When BaIrGa2(10-10) surface (space group P63/mmc) (slab thickness = 11.1 Å) is calculated with SG4 (remark: doubtful: it includes the strain energy of another functional's geometry), the E_surf is 1.09 J/m^2.

When TiCuGeSi (space group P4/nmm) is calculated with HSE06, the density of states N(E) averaged over approximately EF ± 0.4 eV is 0.374 states/eV per atom.

When FePt4Ni4 (space group I4/mmm) is calculated with r2SCAN, the V/N is 13.0 Å3/atom.

When NbCo3Al2 (space group P4/mmm) is calculated with PBEsol (remark: without LO-TO splitting), the highest optical phonon frequency at Γ is 386 cm-1.

We ran HSE06 on Co substituting for Pd (CoPd) in orthorhombic palladium monosilicide (1/16 substitution) and found that its density of states N(E) averaged over approximately EF ± 0.4 eV is 0.216 states/eV per atom.

We ran r2SCAN on Se substituting for Sb (site 1 of 3) in Al2AsSb (space group Cm) (1 in 8) and found that its density of states N(E) averaged over approximately EF ± 0.4 eV is 0.238 states/eV per atom.

As measured, LaS (Fm-3m) has a band gap of 0 eV (a metal, no gap). We ran LDA on rock-salt lanthanum monosulfide and found that its calculated electronic band gap is 0.00 eV.

We ran vdW-DF2 on Pd3AuZn4(110) surface (space group P4/mmm) (slab thickness = 6.1 Å) (remark: doubtful: it includes the strain energy of another functional's geometry) and found that its E_surf is 0.84 J/m^2.